First-principles data

Task: estimate the GGA-PBEsol result for GaAl2N3 [Cmc21] (-0.8% biaxial strain in the (001) plane) (remark: without LO-TO splitting).
Answer: highest optical phonon frequency at Γ 797 cm⁻¹

Task: estimate the GGA-PBEsol result for ordered Si0.5Ge0.5 [P3m1] (+1.6% biaxial strain in the (0001) plane, other dimensions held) (remark: without LO-TO splitting).
Answer: highest optical phonon frequency at Γ 461 cm⁻¹
Measurements on Si0.5Ge0.5 (diamond-type random alloy, Fd-3m) find a highest zone-centre phonon of 490 cm⁻¹ (film, 300 K, Raman scattering).

Task: estimate the rev-vdW-DF2 result for ordered Sn0.5Ge0.5S0.5Te0.5 [R3m] (-3.6% biaxial strain in the (0001) plane, other dimensions held) (remark: without LO-TO splitting).
Answer: highest optical phonon frequency at Γ 209 cm⁻¹

Q: What does PET-OMAD-S (machine-learned potential) give for In2AlSbAs2 [Cm] (remark: without LO-TO splitting)?
A: The highest optical phonon frequency at Γ is 333 cm⁻¹.

Task: estimate the Stillinger-Weber (force field) result for ordered Cd0.5Zn0.5Se0.5Te0.5 [P3m1] (remark: without LO-TO splitting).
Answer: highest optical phonon frequency at Γ 297 cm⁻¹

Q: What does MACE-MPA-0 (machine-learned potential) give for TlInP2 [P4/mmm] (remark: without LO-TO splitting)?
A: The highest optical phonon frequency at Γ is 331 cm⁻¹.

Q: What does GGA-PBE give for ZnTe [F-43m] (-3% uniaxial strain along [110]) (remark: without LO-TO splitting)?
A: The highest optical phonon frequency at Γ is 174 cm⁻¹.
Experimentally, unstrained ZnTe (zinc blende, F-43m) has a highest zone-centre phonon of 177 cm⁻¹ (single crystal, 300 K, off-resonance Raman).

Q: What does MACE-MPA-0 (machine-learned potential) give for Cd7Si [P4/mmm] (remark: without LO-TO splitting)?
A: The highest optical phonon frequency at Γ is 119 cm⁻¹.

Task: estimate the GGA-PBEsol result for an ultrathin sheet of PbI2 (lead(II) iodide) (-1% biaxial strain in its plane) (remark: without LO-TO splitting).
Answer: highest optical phonon frequency at Γ 126 cm⁻¹

Q: What does GGA-PBEsol give for AlSc4InN6 [C2/m] (remark: without LO-TO splitting)?
A: The highest optical phonon frequency at Γ is 639 cm⁻¹.

Q: What does MACE-MPA-0 (machine-learned potential) give for PbTi2ZrO6 [P4/mmm] (remark: without LO-TO splitting)?
A: The highest optical phonon frequency at Γ is 760 cm⁻¹.

Task: estimate the GGA-PBEsol result for low cristobalite (silicon dioxide) (at 12 GPa) (remark: without LO-TO splitting).
Answer: highest optical phonon frequency at Γ 1126 cm⁻¹
Experimentally, SiO2 (P41212) at ambient pressure has a highest zone-centre phonon of 1196 cm⁻¹ (powder, infrared spectroscopy).

Task: estimate the EAM (force field) result for Ni3Pd [R-3m] (remark: without LO-TO splitting).
Answer: highest optical phonon frequency at Γ 294 cm⁻¹

Task: estimate the PET-OMat-S (machine-learned potential) result for In2AlN3 [I-4m2] (remark: without LO-TO splitting).
Answer: highest optical phonon frequency at Γ 626 cm⁻¹

Q: What does GGA-PBEsol give for Na2PdC2 [P-3m1] (-1% biaxial strain in the (0001) plane) (remark: without LO-TO splitting)?
A: The highest optical phonon frequency at Γ is 1847 cm⁻¹.
In the lab, unstrained Na2PdC2 (P-3m1) shows a highest zone-centre phonon of 1862 cm⁻¹ (powder, Raman).

Q: What does PET-MAD-S 1.6 (machine-learned potential) give for CaHfS3 (calcium hafnium sulfide) [P3m1] (on the lattice of SrHfS3) (remark: without LO-TO splitting)?
A: The highest optical phonon frequency at Γ is 320 cm⁻¹.

Q: What does GGA-PBE give for ordered Mg0.5Cd0.5S0.5Te0.5 [P3m1] (+2% biaxial strain in the (0001) plane) (remark: without LO-TO splitting)?
A: The highest optical phonon frequency at Γ is 329 cm⁻¹.

Task: estimate the GGA-PBEsol result for W2MoSi6 [C222] (+1% biaxial strain in the (001) plane, other dimensions held) (remark: without LO-TO splitting).
Answer: highest optical phonon frequency at Γ 414 cm⁻¹

Q: What does Stillinger-Weber (force field) give for Hg4SSe3 [Pm] (remark: without LO-TO splitting)?
A: The highest optical phonon frequency at Γ is 332 cm⁻¹.

Task: estimate the CHGNet 0.3.0+D3(BJ) (machine-learned potential) result for an ultrathin sheet of ordered AlTe0.5Se0.5 (remark: without LO-TO splitting).
Answer: highest optical phonon frequency at Γ 403 cm⁻¹

Task: estimate the r2SCAN meta-GGA result for stannite-type CZTSe (remark: without LO-TO splitting).
Answer: highest optical phonon frequency at Γ 227 cm⁻¹
In the lab, Cu2ZnSnSe4 (I-4) shows a highest zone-centre phonon of 236 cm⁻¹ (powder, Raman).

Task: estimate the GGA-PBEsol result for Al2Cu [P-3m1] (+4.5% biaxial strain in the (11-20) plane, other dimensions held) (remark: without LO-TO splitting).
Answer: highest optical phonon frequency at Γ 280 cm⁻¹

Q: What does GGA-PBEsol give for a sheet of InAlO3 (remark: without LO-TO splitting)?
A: The highest optical phonon frequency at Γ is 664 cm⁻¹.

Q: What does non-SCC DFTB+LJ (tight binding) give for an ultrathin sheet of C (carbon) (-1% uniaxial strain in its plane, at right angles to a shortest lattice vector) (remark: doubtful: the k-mesh, or the interpolation on it, may be too coarse; without LO-TO splitting)?
A: The highest optical phonon frequency at Γ is 1800 cm⁻¹.